Simulation summary

wurtzite BAs (P63mc) | PBE | V/N 13.9 Å^3/atom [measured: BAs (F-43m): volume 13.63 Å³/atom (diffraction)]
B1 silicon carbide | rev-vdW-DF2 | ΔH_f 0.45 eV per atom [measured: SiC (β, cubic, F-43m): formation enthalpy -65.3 kJ/mol, or -0.338 eV/atom (298 K)]
La2Co3AuSi4 (P-4m2) | PBE | total magnetic moment per atom 0.22 μB per atom
gallium arsenide | PBEsol+D3 | bulk modulus B_0 71 GPa [measured: bulk modulus 75 GPa (cubic)]
Mn4Sn2CN (P-3m1) | PBE | total magnetic moment per atom 0.84 μB per atom
CrFeHgZn (P4mm) | RPBE (remark: not the ground state; doubtful: it relaxed to a cell whose proportions differ from the given one's by over 8%) | total magnetic moment per atom 1.59 μB per atom
β-copper(I) chloride | PBEsol | V/N 18.5 Å^3/atom [measured: volume 21.25 Å³/atom (diffraction)]
SbBN2 (Pmmn) | rev-vdW-DF2 | V/N 11.7 Å^3/atom
Au3Cd2 (C2/m), -0.5% uniaxial deformation along [010] | PBEsol | V/N 17.9 Å^3/atom
VSn2S6 (P-3m1) | HSEsol | maximum local spin moment 1.197 Bohr magnetons
SnPbSi (C2/m) | LAK (remark: doubtful: it includes the strain energy of another functional's geometry) | ΔH_f 0.43 eV per atom
NiAs-type magnesium telluride (P63/mmc), P = 3 GPa | r²SCAN+SOC | V/N 25.0 Å^3/atom [measured: MgTe (P63mc) at ambient pressure: volume 33.00 Å³/atom (diffraction)]
Cu2MgSiS4 (P-3m1) | PBE | V/N 19.4 Å^3/atom [measured: Cu2MgSiS4 (Pmn21): volume 18.83 Å³/atom (293 K, diffraction)]
L10 NiPt (P4/mmm), spins alternating (100) planes | PBEsol | V/N 12.7 Å^3/atom
LaBrCl2 (Pm), [100] axis strained by +3%, remaining dimensions unchanged | PBEsol | total energy per atom referenced to zero strain 3.336 meV per atom | applied uniaxial stress (σ > 0 for tension) 1.269 GPa
MnFe2Co3 (Cmmm) | PBE | total magnetic moment per atom 2.28 μB per atom
PbZr3C2Ge2 (Cmm2) | SevenNet-0 (machine-learned potential) (remark: doubtful: it relaxed to a cell whose proportions differ from the given one's by over 8%) | ΔH_f 0.10 eV per atom
SnSiS4 (Fmm2) | MACE-MPA-0 (machine-learned potential) | bulk modulus B_0 16 GPa
HfSeO, nanosheet, biaxially strained in plane by +2% | PBE (remark: doubtful) | electron affinity 2.40 eV
Sb2Br2ClI3, nanosheet | PBE | calculated E_g 2.38 eV
TiSiC2 (P63mc) | PET-OMAD-S (machine-learned potential) | V/N 11.6 Å^3/atom
TaV4WC6 (P-6), +1.6% (0001) biaxial strain, out-of-plane dimension fixed | PBE | density of electronic states g(E) within roughly 0.4 eV on either side of the Fermi level 0.877 states/eV per atom
distrontium cuprate (Immm) | SevenNet-0 (machine-learned potential) | V/N 14.9 Å^3/atom [measured: volume 14.54 Å³/atom (diffraction)]
Tl2Ga2SbBi3 (Pm), -3.6% (001) biaxial strain, out-of-plane dimension fixed | PBEsol | density of electronic states g(E) within roughly 0.2 eV on either side of the Fermi level 0.445 states/eV per atom | ⟨σ_∥⟩ (tension positive) -4.508 GPa